## YErV2O8 [I-4]
TPSS results
total magnetic moment per atom: 0.25 μ_B/atom

## Eu₂SiS₄ [P2₁/m, monoclinic]
PBE+U results
total magnetic moment per atom: 2.00 μ_B/atom

## TaTiN₂O [Fmmm, orthorhombic]
SCAN results
total magnetic moment per atom: 0.20 μ_B/atom

## FeZn3Ni3Ge [P4mm]
DFT-PBEsol results
total magnetic moment per atom: 0.39 μ_B/atom

## alpha-CrSr₂O₄
DFT-PBE results
total magnetic moment per atom: 0.29 μ_B/atom

## NiMnBr₄ [P4/nbm, tetragonal]
DFT-PBEsol results
total magnetic moment per atom: 0.50 μ_B/atom

## Zr₂MnTlF₁₁ [C2/m, monoclinic]
PBE+U results
total magnetic moment per atom: 0.33 μ_B/atom

## Sr2MnAs2O9 [C2/c]
DFT-r2SCAN results
total magnetic moment per atom: 0.21 μ_B/atom

## TiSi2C2Sn [P3m1], at 8 GPa
rSCAN results
total magnetic moment per atom: 0.07 μ_B/atom

## La4AgNiO8 [Cmmm]
PBE+U results
total magnetic moment per atom: 0.09 μ_B/atom

## Eu2HgBi [Fm-3m]
DFT-PBE results
total magnetic moment per atom: 3.70 μ_B/atom

## CrTlAg₂F₆ [P4/mnc, tetragonal]
PBE+U results
total magnetic moment per atom: 0.30 μ_B/atom

## Al₄Eu [I4/mmm, tetragonal]
DFT-PBE results
total magnetic moment per atom: 1.39 μ_B/atom
lab value: saturation moment per atom 1.36 μB (tetragonal BaAl4-type, single crystal, in a saturating field, 2 K, magnetisation versus field)

## FeNi₃ [I4/mmm, tetragonal]
BLYP results
total magnetic moment per atom: 1.12 μ_B/atom
lab value: FeNi3 (Pm-3m): saturation moment per atom 1.183 μB (magnetic induction)

## Bi2Cr4O11 [C2/m]
DFT-r2SCAN results
total magnetic moment per atom: 0.47 μ_B/atom

## VMoSTe₃ [P3m1, trigonal]
r²SCAN+rVV10 results
total magnetic moment per atom: 0.17 μ_B/atom

## SnAlNiMn [F-43m, cubic]
DFT-r2SCAN results
total magnetic moment per atom: 1.00 μ_B/atom

## MnCdCl₄, two-dimensional structure, -2% uniaxial strain in its plane, at right angles to a shortest lattice vector
PBE+U results
total magnetic moment per atom: 0.83 μ_B/atom

## Sr2TiRuO6 [P4/mmm], +3.6% biaxial strain in the (100) plane
DFT-r2SCAN results
total magnetic moment per atom: 0.20 μ_B/atom

## ScVZn2 [P4/mmm], spins alternating (110) planes
DFT-PBEsol results
total magnetic moment per atom: 0.00 μ_B/atom

## MnPbO₃ [P6₃/mmc, hexagonal]
DFT (LDA) results
total magnetic moment per atom: 0.48 μ_B/atom

## FeCrNa₂F₆ [C2/m, monoclinic], -2% biaxial strain in the (001) plane
DFT-r2SCAN results
total magnetic moment per atom: 0.77 μ_B/atom

## Cr4ZnSnC2 [P-6m2], on the lattice of Cr4ZnGeC2
DFT-PBEsol results
total magnetic moment per atom: 0.01 μ_B/atom

## Ru₂LaKSe₆ [P4/mmm, tetragonal]
DFT-PBEsol results
remark: doubtful
total magnetic moment per atom: 0.19 μ_B/atom

## CoRu [R-3m, rhombohedral]
DFT-r2SCAN results
remark: not the ground state
total magnetic moment per atom: 1.05 μ_B/atom

## Cu₂Ag₂TeO₆ [C2/m, monoclinic]
PBE0 results
total magnetic moment per atom: 0.00 μ_B/atom

## Ni₂CoMn [Pmmm, orthorhombic], -0.5% uniaxial strain along [001]
DFT-r2SCAN results
total magnetic moment per atom: 0.00 μ_B/atom

## Ni₅Pt₄Fe₂Mn [Pmm2, orthorhombic], +2% biaxial strain in the (100) plane
DFT-r2SCAN results
total magnetic moment per atom: 1.30 μ_B/atom

## FeB [I4₁/amd, tetragonal]
DFT-PBE results
total magnetic moment per atom: 0.68 μ_B/atom
lab value: FeB (Pnma): net moment 0.55 μB/atom (from magnetic isotherms, on a polycrystal)

## RuHfSr₂O₆ [P4/mmm, tetragonal], +1.5% biaxial strain in the (110) plane
optB88-vdW results
total magnetic moment per atom: 0.20 μ_B/atom

## Co₃FeSi₂O₈ [Imma, orthorhombic]
PBE+U results
total magnetic moment per atom: 0.07 μ_B/atom

## Ni₆FeMn [P4/mmm, tetragonal]
WC results
total magnetic moment per atom: 1.22 μ_B/atom